We ran r2SCAN on Tl2RhF6 in #225 (-3% [110] uniaxial strain) and found that its total magnetic moment per atom is 0.11 Bohr magnetons per atom.
We ran PBEsol on KScTe2 in #166 and found that its elastic modulus C33 is 55.89 GPa, its elastic modulus C44 is 21.97 GPa, its Poisson's ratio (Voigt–Reuss–Hill average) is 0.250, its longitudinal wave velocity of the polycrystalline aggregate is 3.646 km/s, its isotropic aggregate VS is 2.106 km/s and its ΘD (elastic) is 221.1 K.
We ran PBEsol on Rh3Ag2In in P4/mmm and found that its cell volume per atom is 15.5 Å^3/atom.
We ran r2SCAN on Hf8Ru3Pd in P4/mmm and found that its DOS within ~0.4 eV of EF is 0.855 states/eV per atom, its shear modulus (VRH average) is 73.61 GPa, its VRH Young's modulus is 190.2 GPa, its elastic modulus C11 is 282.1 GPa, its elastic modulus C13 is 110.8 GPa and its elastic modulus C33 is 207.5 GPa.
We ran PBEsol on ordered Ga0.5In1.5NSb in #6 (-1.2% [001] uniaxial strain) and found that its cell volume per atom is 20.6 Å^3/atom.
We ran LDA on RbNaCdTe2 in #10 (remark: doubtful: it includes the strain energy of another functional's geometry) and found that its ΔE vs. I-4m2 order is -7.648 meV atom⁻¹.
We ran r2SCAN+D3(BJ) on C2H6Cd in P21/c (at 1 GPa) and found that its cell volume per atom is 9.2 Å^3/atom. Experiment gives C2H6Cd (P21/c) at ambient pressure a volume of 11.16 Å³/atom (150 K, diffraction).
When Cu2CdPbS3Te in Cm is calculated with PBEsol, the lowest Γ-point phonon frequency excluding acoustic modes (imaginary reported as negative) is 52.26 cm⁻¹.
We ran HSE06 on ordered Cs1.5Rb0.5KBi in #156 and found that its calculated minimum direct band gap is 0.495 eV.
We ran PET-OMat-S (machine-learned potential) on Ir2Co2NiAl5 in C2/m and found that its lowest Γ-point phonon frequency excluding acoustic modes (imaginary reported as negative) is 125.8 cm⁻¹.
We ran rVV10 on Ti2Br5Cl in Amm2 (on the lattice of Zr2Br5Cl) (remark: doubtful: two programs disagree under rVV10) and found that its total magnetic moment per atom is 0.05 Bohr magnetons per atom.
We ran HSE06 on Ir3Te2 in #155 and found that its calculated electronic band gap is 0.00 eV.
When C2HgN2S2 in #64 is calculated with rev-vdW-DF2, the E_form is 0.59 eV per atom. Experiment gives C2HgN2S2 (thiocyanate, C2/m) a formation enthalpy of 48 kcal/mol, or 0.297 eV/atom (single crystal).
When AgAlS2 in #33 (+1.5% [001] uniaxial strain) is calculated with r2SCAN, the calculated minimum direct band gap is 2.611 eV. Experimentally, unstrained AgAlS2 (chalcopyrite, I-42d) has a band gap of 3.13 eV.
When K2FeSe2 in #72 is calculated with PET-OMat-S (machine-learned potential), the cell volume per atom is 29.9 Å^3/atom.
We ran optB88-vdW+SOC on Cr3FeS4 in #121 (remark: doubtful) and found that its total magnetic moment per atom is 0.99 Bohr magnetons per atom.
We ran r2SCAN on ordered Ga0.5In0.5P0.625As0.375 in #25 and found that its cell volume per atom is 23.8 Å^3/atom.
We ran HSE06 on Hf2Sn in I4/mcm and found that its calculated electronic band gap is 0.00 eV.
When Ta6FeBi2 in P-62m is calculated with HSE06, the DOS within ~0.2 eV of EF is 0.476 states/eV per atom.
We ran PBEsol on Fe5Ni3 in #139 and found that its lowest Γ-point phonon frequency excluding acoustic modes (imaginary reported as negative) is -79.94 cm⁻¹.
We ran MACE-MPA-0 (machine-learned potential) on La2ZnPtO6 in #148 and found that its cell volume per atom is 12.9 Å^3/atom.
When TaIrCo4 in F-43m (-1.5% biaxial strain in the (001) plane) is calculated with PBEsol+DMFT, the largest long-lived d-shell local moment in the paramagnetic state is 0.510 μ_B, the largest equal-time local magnetic moment of any d shell is 1.510 μ_B and the QP mass enhancement is 1.681.
We ran TASK on ordered Ba0.5Sr0.5AgSb in #164 and found that its calculated minimum direct band gap is 0.990 eV.
When Cu2HgSiSe2Te2 in #39 is calculated with PBEsol+D3 (remark: doubtful: it includes the strain energy of another functional's geometry), the ΔE vs. Fmm2 order is 28.50 meV atom⁻¹.